When copper metavanadate in P-1 is calculated with r2SCAN+U, the compression modulus is 43 GPa.
We ran r2SCAN+rVV10 on Zn5Al2S8 in I-4m2 and found that its compression modulus is 68 GPa.
We ran r2SCAN on K3InSb2 in Ibam and found that its compression modulus is 14 GPa.
When MnCrF5 in C2/c is calculated with r2SCAN+U, the compression modulus is 55 GPa.
When D022 TiAl3 in I4/mmm is calculated with r2SCAN, the compression modulus is 116 GPa. In experiments on it, the bulk modulus is 97 GPa (ultrasonic pulse echo).
We ran r2SCAN on Cu2HgSnTe3S in Cm and found that its compression modulus is 52 GPa.
We ran r2SCAN+rVV10 on NiAu3 in P4/mmm and found that its compression modulus is 174 GPa.
We ran r2SCAN on Cu8As in I4/mmm and found that its compression modulus is 150 GPa.